DFT results

- La6In2N in Fm-3m, cubic, (111) surface plane, 5.8-Å-thick slab: HSE06 theoretical bandgap 0.00 eV
- WOF3 in Cmcm, orthorhombic, freestanding sheet, 2-layer-thick film: HSEsol theoretical bandgap 0.00 eV
- Ta2Pd3 in I4/mmm, tetragonal, (110) surface plane, 4.0-Å-thick slab: HSE06 theoretical bandgap 0.00 eV
- Ba2AgAuAs2 in P-6m2, hexagonal, (11-20) surface plane, 9.1-Å-thick slab: PBEsol theoretical bandgap 0.46 eV
- Mg2ZrTi in P4mm, tetragonal, (110) surface plane, 4.2-Å-thick slab: PBEsol+DMFT theoretical bandgap 0.00 eV
- VSn2 in P6222, (0001) surface, 9.7 Å film: PBEsol+DMFT theoretical bandgap 0.00 eV
- Cd3Zn3S2Te4 in Pm, monoclinic: PBEsol theoretical bandgap 0.22 eV
- SrWO4 in Cmc21: mBEEF theoretical bandgap 2.59 eV
- TiSi2C3 in P3m1, (11-20) surface, 7.8 Å film: HSE06 theoretical bandgap 1.31 eV
- CsCl-type SmTl: LDA+U theoretical bandgap 0.00 eV
- Hf2TiIrO8 in Cmm2, orthorhombic, (100) surface plane, 10.0-Å-thick slab: HSE06 theoretical bandgap 0.00 eV
- Mg3YSc3 in P63/m, hexagonal, (0001) surface plane, 7.8-Å-thick slab: LDA theoretical bandgap 0.00 eV
- MnFe3PtNi3 in Cm, monoclinic: PBEsol (remark: not the ground state) theoretical bandgap 0.00 eV
- CdSn3Se4 in P4/mmm, tetragonal: optPBE-vdW theoretical bandgap 0.00 eV
- HfV2Ga4 in I4/mmm, tetragonal, (101) surface plane, 8.0-Å-thick slab: HSE06 theoretical bandgap 0.00 eV; vs measured: bulk HfV2Ga4 (I4/mmm): band gap 0 eV (a metal, no gap)
- Mg6PtAg2 in P-3m1, trigonal, (10-10) surface plane, 4.1-Å-thick slab: HSE06 theoretical bandgap 0.00 eV